crystal, space group, case, functional, remark, top zone-centre optical mode [cm-1], experimental value
C22H19NOSe, "P1, no. 1", at 3 GPa, r2SCAN+D3(BJ), without LO-TO splitting, 3237, -
Al3N2As, "I-4m2, no. 119", +0.75% biaxial strain in the (001) plane, GGA-PBEsol, without LO-TO splitting, 611, -
MgNbOsAl, F-43m, -, vdW-DF, without LO-TO splitting, 356, -
PbZrTi2O7, "P21/m, no. 11", -, MACE-MPA-0 (machine-learned potential), without LO-TO splitting, 788, -
SrV10O15, "Cmce, no. 64", +3% uniaxial strain along [010], MACE-MPA-0 (machine-learned potential), without LO-TO splitting, 529, -
PbPtN, "P42/mmc, no. 131", -, GGA-PBEsol, without LO-TO splitting, 893, -
Co3Ag2Cu, "C2/m, no. 12", -, EAM (force field), without LO-TO splitting, 259, -
Mn5Ge3, "I4/mcm, no. 140", -, SevenNet-l3i5 (machine-learned potential), without LO-TO splitting, 346, -
Dy2Pd3ZnSi4, P-4m2, -, MACE-MPA-0 (machine-learned potential), without LO-TO splitting, 341, -
Ca8Zn6CdSn, Cmmm, -, PET-OMat-S (machine-learned potential), without LO-TO splitting, 186, -
Ag2ZnSiTe4, "I-42m, no. 121", -, MACE-MPA-0 (machine-learned potential), without LO-TO splitting, 299, -
CoPtPd2, "Pmm2, no. 25", -, GGA-PBEsol, without LO-TO splitting, 225, -
Cd4SSe2Te, I-42m, -, GGA-PBEsol, without LO-TO splitting, 267, -
Ag4HF3, Pm-3m, -, GGA-PBEsol, without LO-TO splitting, 278, -
CsMnBiCl6, "P312, no. 149", -, PET-OMat-S (machine-learned potential), without LO-TO splitting, 245, -
bixbyite-type Fe2O3, -, -, GGA-PBEsol, doubtful; without LO-TO splitting, 584, "highest zone-centre phonon = 635 cm⁻¹ (powder, Raman)"
AuIn2Bi, "R3m, no. 160", -, SevenNet-0 (machine-learned potential), without LO-TO splitting, 103, -
In5Ga2NSb6, "R3m, no. 160", -, PET-OMat-S (machine-learned potential), without LO-TO splitting, 539, -
Rb4CsI5, Immm, -, PET-OMat-S+D3(BJ) (machine-learned potential), without LO-TO splitting, 87, -
C8O4Te2, "Pnnm, no. 58", +1% biaxial strain in the (001) plane, rVV10, without LO-TO splitting, 1735, -
Ru4SiGe, "Pmn21, no. 31", -, SevenNet-0 (machine-learned potential), without LO-TO splitting, 289, -
Rb2SrCdSb2, P-4m2, -, PET-OMAD-S (machine-learned potential), without LO-TO splitting, 162, -
Fe4IrCoSi2, P-4m2, -, PET-OMat-S (machine-learned potential), without LO-TO splitting, 346, -
Co3Cu3Sn2, Pmmm, -, PET-OMat-S (machine-learned potential), without LO-TO splitting, 228, -